Computed values

compound & space group & case & measured & method & result \\
\hline
TiCl₃ & Pmmn & no spin & - & r²SCAN+rVV10 & calculated minimum direct band gap 0.51 eV \\
YTeCl & Pmmn & - & - & hybrid DFT (HSE06) & calculated minimum direct band gap 2.20 eV \\
CaMgTe₂ & I4̄2d & - & - & HSEsol & calculated minimum direct band gap 3.50 eV; density 3.50 g cm⁻³; formation energy ΔEcp relative to the most competing phases 168 meV/atom \\
KLa₂Cl₅ & I4/mcm & - & - & HSE06+D3 & calculated minimum direct band gap 0.76 eV; density 4.03 g cm⁻³; formation energy ΔEcp relative to the most competing phases 100 meV/atom \\
CsBi2F7 & P63/mmc & - & - & DFT-PBE & calculated minimum direct band gap 4.61 eV \\
CaCdO₂ & I4₁/amd & - & Cd0.5Ca0.5O (alloy, Fm-3m): optical gap 2.83 eV & hybrid DFT (HSE06) & calculated minimum direct band gap 3.51 eV \\
RbAgTe & P4/nmm & - & - & hybrid DFT (HSE06) & calculated minimum direct band gap 1.66 eV \\
ZrOSe & P4/nmm & - & - & hybrid DFT (HSE06) & calculated minimum direct band gap 1.36 eV \\
Li₃SbS₄ & Pmn2₁ & - & - & hybrid DFT (HSE06) & calculated minimum direct band gap 3.43 eV \\
K₂BaMnS₄ & I4̄2m & - & - & DFT-PBE & calculated minimum direct band gap 0.21 eV \\
Rb2WSe4 & Pnma & - & - & HSEsol & calculated minimum direct band gap 1.99 eV; calculated band gap with SOC 1.97 eV; density 4.82 g cm⁻³; formation energy ΔEcp relative to the most competing phases 5 meV/atom \\
Ca₂BN₂Cl & Pnma & - & band gap 3.99 eV (powder, diffuse reflectance) & DFT-PBEsol & calculated minimum direct band gap 3.43 eV \\